Calculated properties

With HSE06, we obtain for MgMn2Cl6 (space group C2/m) (remark: not the ground state) a computed max. energy gap near E_F of 4.656 eV, a computed HOMO-LUMO gap of 4.656 eV and a largest local spin magnetic moment μ_spin of 4.612 μ_B. Calculations on Sr4HfCoO8 (space group Cmmm) with HSE06 yield a computed max. energy gap near E_F of 2.673 eV, a computed HOMO-LUMO gap of 2.673 eV and a largest local spin magnetic moment μ_spin of 1.047 μ_B. With GW (G0W0@HSE06), we obtain for Ga8As7Sb (space group Pm) a computed max. energy gap near E_F of 1.157 eV and a computed HOMO-LUMO gap of 1.157 eV. Calculations on the neutral point defect O(i) in indium aluminum phosphide InAlP2 (space group Pmm2, No. 25) (24-atom simulation cell) with HSE06 yield a computed max. energy gap near E_F of 2.058 eV and a computed HOMO-LUMO gap of 2.058 eV. Measurements on In0.5Al0.5P (zincblende random alloy, F-43m) find a smallest direct gap of 2.6 eV (film, low-temperature optical absorption). With M06, we obtain for Ag substituting for Cu in CuHg2GaTe4 (space group I-42m) (1 in 4) a computed max. energy gap near E_F of 1.091 eV and a computed HOMO-LUMO gap of 1.091 eV. With BEEF-vdW, we obtain for a neutral N vacancy (site 1 of 8) in YSc6InN8 (space group R3m) (48-atom cell) a computed max. energy gap near E_F of 0.455 eV and a computed HOMO-LUMO gap of 0.000 eV. Calculations on Zn2SSe (space group Cm, No. 8) with HSE06 yield a computed max. energy gap near E_F of 2.746 eV and a computed HOMO-LUMO gap of 2.746 eV. Calculations on the point defect Na(Mg) in chalcopyrite magnesium silicon phosphide (1/16 substitution) with HSE06 (remark: doubtful: the k-mesh, or the interpolation on it, may be too coarse) yield a computed max. energy gap near E_F of 1.637 eV. In experiments on undoped MgSiP2 (chalcopyrite, I-42d), the band gap is 2.34 eV (UV-vis-NIR transmittance).